Calculated properties

r2SCAN predicts that ordered Mg0.25Zn0.75O [Amm2] has a cell volume per atom of 12 A^3/atom.

r2SCAN+D3(BJ) gives Hf3S4Te2 [C2/m] (-1% equibiaxial strain in (100)) a cell volume per atom of 26 A^3/atom.

r2SCAN gives CoNiRu4 [P4/mmm] a cell volume per atom of 13 A^3/atom.

PBEsol predicts that MoTi2Zn3 [P4/mmm] has a cell volume per atom of 15 A^3/atom.

Experiment gives GaP (F-43m) a volume of 20.24 Å³/atom (diffraction). GFN1-xTB (tight binding) predicts that rock-salt GaP [Fm-3m] has a cell volume per atom of 19 A^3/atom.

PBEsol gives Mg2Hf2As3P [Pm] a cell volume per atom of 20 A^3/atom.

SOGGA gives Zn3SeTe2 [P63mc] a cell volume per atom of 26 A^3/atom.

As measured, NbPt2 (Immm) has a volume of 15.60 Å³/atom (diffraction). SCAN gives NbPt2 [Immm] a cell volume per atom of 16 A^3/atom.

HISS predicts that CoNiPt4 [P4/mmm] (uniaxially strained by +0.75% along [100]) has a cell volume per atom of 14 A^3/atom.

HSE06 gives AuMnO2 [C2/m] (remark: not the ground state) a cell volume per atom of 13 A^3/atom.

Measurements on Ba3In2O6 (I4/mmm) find a volume of 17.29 Å³/atom (diffraction). BEEF-vdW predicts that Ba3In2O6 [I4/mmm] has a cell volume per atom of 18 A^3/atom.

B3LYP gives Ag2ZnSnS4 [I-42m] a cell volume per atom of 24 A^3/atom.

In experiments on LaVO4 (P21/c) at ambient pressure, the volume is 13.91 Å³/atom (diffraction). HSE06 gives tetragonal LaVO4 [I41/amd] (at 3 GPa) a cell volume per atom of 15 A^3/atom.

HSE06 gives O5PbTi2 [C2] a cell volume per atom of 12 A^3/atom.

HSE06 predicts that Sr2IrPtIn4 [Amm2] has a cell volume per atom of 24 A^3/atom.

SOGGA gives HgSe2TeZn2 [Cm] a cell volume per atom of 26 A^3/atom.

PBEsol predicts that Al5GaP6 [P-4m2] (P = 1 GPa) has a cell volume per atom of 20 A^3/atom.

PET-OMat-S+D3(BJ) (machine-learned potential) predicts that NiO2 [P6_3mc] (+1.5% equibiaxial strain in (0001)) has a cell volume per atom of 10 A^3/atom.

SevenNet-0 (machine-learned potential) gives IrRhRuW [Pmmm] a cell volume per atom of 15 A^3/atom.

PBEsol predicts that Hf2S5SeZr [Cm] has a cell volume per atom of 22 A^3/atom.

PBEsol predicts that AsBaLi [P-6m2] has a cell volume per atom of 26 A^3/atom.

PBEsol predicts that HgO4WZn [Cc] has a cell volume per atom of 15 A^3/atom.

As measured, unstrained B3V2 (Cmcm) has a volume of 8.41 Å³/atom (diffraction). PBEsol gives B3V2 [Cmcm] (uniaxially strained by +3% along [100]) a cell volume per atom of 8 A^3/atom.

MACE-MPA-0 (machine-learned potential) predicts that BaHfO8Sb2 [C2/m] has a cell volume per atom of 18 A^3/atom.